DFT results

With GGA-PBE, we obtain for GaAlSb2 (P-4m2) a volume of 30.4 Å³ per atom.
Calculations on rhombohedral As1 Li1 O2 (R-3m) with MACE-MPA-0 (machine-learned potential) yield a volume of 11.1 Å³ per atom.
Calculations on orthorhombic C1 Hf2 Si1 (Pmmn) (under 3 GPa) with MACE-MPA-0 (machine-learned potential) yield a volume of 15.3 Å³ per atom.
Calculations on trigonal ordered Ti0.5Zr0.5S2 (P-3m1) ((0001)-plane biaxial strain: -1.2%) with CHGNet 0.3.0+D3(BJ) (machine-learned potential) yield a volume of 20.2 Å³ per atom.
With r²SCAN, we obtain for trigonal Hg2 Mg1 Se1 Te2 (P3m1) a volume of 32.8 Å³ per atom.
Calculations on trigonal C1 N1 Ti2 (P3m1) (-2.4% [0001] uniaxial strain) with PET-OMat-S (machine-learned potential) yield a volume of 9.8 Å³ per atom.
With PBE+D3, we obtain for zinc-blende InAs (F-43m) (+2% biaxial strain in the (001) plane) a volume of 29.6 Å³ per atom. Measurements on unstrained InAs (F-43m) find a volume of 27.79 Å³/atom (diffraction).
With GGA-PBEsol, we obtain for Pb2GaBiO6 (P4/mmm) a volume of 13.5 Å³ per atom.